How well do first-principles methods describe Ta2AlC MAX phase?

Young's modulus: calculated: PET-MAD-S 1.6 (machine-learned potential) 252.2 GPa; HSE06 320 GPa; r2SCAN 321 GPa; PBE0 286 GPa; LDA 333 GPa; RPBE 297 GPa; PBEsol 323 GPa; r²SCAN0 321 GPa; vdW-DF-cx 318 GPa; r²SCAN+D3 331 GPa; r²SCAN+rVV10 326 GPa; MS2 328 GPa; PBE 306 GPa; optB88-vdW 299 GPa | lab: 292 GPa (211 MAX phase)
Thermal expansion at 300 K: calculated: r2SCAN 6 10⁻⁶/K | lab: 8.3 10⁻⁶/K (average over a and c axes, high-temperature diffraction); 7.2 10⁻⁶/K (polycrystal, 298 to 1473 K, dilatometry)